DFT results

Compound; Space group; Case; Functional; Remark; V/N [Å³/atom]; expt.
Ga3AuCa; I4mm, tetragonal; -; r2SCAN; -; 20; -
ordered Mg0.25Zn0.75S0.5Te0.5; R3m, rhombohedral; -; PBEsol; -; 24; -
BiNa2Cs; R3m, rhombohedral; -; PBEsol; -; 44; -
HfSSe; P2; -; HSE06+D3(BJ); -; 28; -
MoTeSe; Pmn21; -; r2SCAN; -; 22; -
Ti3Mo5; P4/mmm; -; EAM (force field); -; 16; -
In3WMo2O12; C2/m, monoclinic; -; SevenNet-l3i5 (machine-learned potential); -; 13; -
ordered Sr0.75Ca0.25ZrO3; P-42m, tetragonal; -; r2SCAN; -; 14; -
Mg2RuH6; Fm-3m; +2% uniaxial strain along [111]; HSE06; -; 8; -
InPd2Sr; Pmma, orthorhombic; -; SevenNet-l3i5 (machine-learned potential); doubtful: it relaxed to a cell whose proportions differ from the given one's by over 8%; 23; -
ordered WTe1.75S0.25; Pm, monoclinic; -0.75% (001) biaxial strain; rVV10; -; 26; -
TaFeN4; P21212; -; HSEsol; -; 9; -
InAuCu2; P4/mmm, tetragonal; -; PET-OMat-S (machine-learned potential); -; 16; -
Al3Cu2; I4/mmm, tetragonal; -; HSE06; -; 14; -
Al4PdSc5; P4/mmm, tetragonal; -; r2SCAN; -; 19; -
B6As5Sb; Cm; +1% biaxial strain in the (001) plane; HSE06; -; 14; -
AgSr2LiP2; Pmmn, orthorhombic; -; PBEsol; -; 22; -
Al2Cr3MoC2; P3m1, trigonal; -; r2SCAN+rVV10; -; 11; -
InScTe2; R-3m, rhombohedral; -; MACE-MPA-0 (machine-learned potential); -; 31; -
NbCo2Ag; P4/mmm; P4/mmm order with 67% unlike pairs; r2SCAN; -; 13; -
C8H10N2O6; P1, triclinic; external pressure of 1.5 GPa; rVV10; -; 8; C8H10N2O6 (P1) at ambient pressure: volume = 9.63 Å³/atom (293 K, diffraction)
ordered Tl2Se2.5Te0.5; I4/m, tetragonal; -; PBEsol; -; 27; -
gray As; -; +2.4% (0001) biaxial strain; PET-OMat-S+D3(BJ) (machine-learned potential); -; 22; unstrained As (R-3m): volume = 21.53 Å³/atom (diffraction)
Sn4AgPd15; P4/mmm, tetragonal; -; HSE06; -; 16; -
WNbPt2; Cmmm; -; rSCAN; -; 16; -
MnHfO4; P21/c, monoclinic; -; MACE-MPA-0 (machine-learned potential); -; 11; -
GaLiPdPt; P4mm, tetragonal; -; LDA; -; 13; -
KCdCO3F; P-6m2; -; PBEsol; -; 14; volume = 14.44 Å³/atom (293 K, diffraction)
Ta2GaC MAX phase; P63/mmc; -1% biaxial strain in the (0001) plane; BLYP; -; 15; -
Tl2AsBi; I-42d, tetragonal; -; r2SCAN; -; 36; -
RuHf3; Pm-3n, cubic; -; PBEsol; -; 19; -
TiCdBr6; R-3, rhombohedral; -; vdW-DF-cx; -; 27; -